Task: estimate the r2SCAN result for CaBe2As2 in P-3m1 (+2% uniaxial strain along [0001]).
Answer: lowest zone-center optical phonon frequency (negative if imaginary) 90.93 cm-1

Task: estimate the PBE result for TaWCN in Pmn2<sub>1</sub>.
Answer: density of states within about 0.2 eV of the Fermi energy 0.092 states/eV per atom

Experimentally, CrN (NaCl type, Fm-3m) has a density of 6.1 g/cm³ (X-ray density, X-ray powder diffraction).
Task: estimate the LDA result for CrN in P6<sub>3</sub>/mmc.
Answer: D<sub>calc</sub> 7.169 g/cc, mean NN distance 1.978 Å, lattice constant a 2.636 Å, c 10.16 Å and mean distance d<sub>avg</sub> of the 6 nearest atoms from the Cr site 1.982 Å

Q: What does mBJ give for Na<sub>6</sub>S<sub>5</sub>O in P31m ((0001) plane strained biaxially by +1.2%)?
A: The effective mass of electrons is 0.42 mₑ.

Task: estimate the CHGNet 0.3.0 (machine-learned potential) result for Pb3SeTe2 in P-3m1.
Answer: compression modulus 31 GPa

Q: What does PBEsol give for W<sub>2</sub>Co<sub>2</sub>CuAl<sub>3</sub> in Pmmm (at 8 gigapascals)?
A: The density of states within about 0.2 eV of the Fermi energy is 0.738 states/eV per atom.

Task: estimate the r2SCAN result for Ba<sub>8</sub>As<sub>4</sub>OH<sub>2</sub> in I4/mmm.
Answer: hole effective mass (harmonic mean over directions) 0.436 mₑ, G<sub>VRH</sub> 20.28 GPa, E<sub>VRH</sub> 51.80 GPa, elastic stiffness coefficient c<sub>11</sub> 70.19 GPa and elastic stiffness coefficient c<sub>12</sub> 25.56 GPa

Experiment gives unstrained SiC (R3m) a volume of 10.36 Å³/atom (diffraction).
Task: estimate the PBEsol result for 4H-SiC ((0001) plane strained biaxially by +1.5%).
Answer: volume per atom 10.7 A^3/atom